Computed values

formula, space group, case, functional, volume [Å³/atom], measured
Ni2GeSi, #25, -, MACE-MPA-0 (machine-learned potential), 12.4, -
SnGe6SeTe6, Cm, +4.5% uniaxial strain along [100], PBE, 29.1, -
HfZrSi2, Pmc21, -, MACE-MPA-0 (machine-learned potential), 17.3, -
ScAl5N6, #146, -, SevenNet-l3i5 (machine-learned potential), 11.2, -
B20 CrSi, -, -, PBE, 12.1, volume = 12.33 Å³/atom (diffraction)
α′-Ag3In, -, -, MACE-MPA-0 (machine-learned potential), 19.0, volume = 17.79 Å³/atom (diffraction)
Ag2Cu3InSn2, #6, +1% uniaxial strain along [010], PBE, 18.8, -
Ti3Al3C5, #194, -, PBEsol, 10.5, -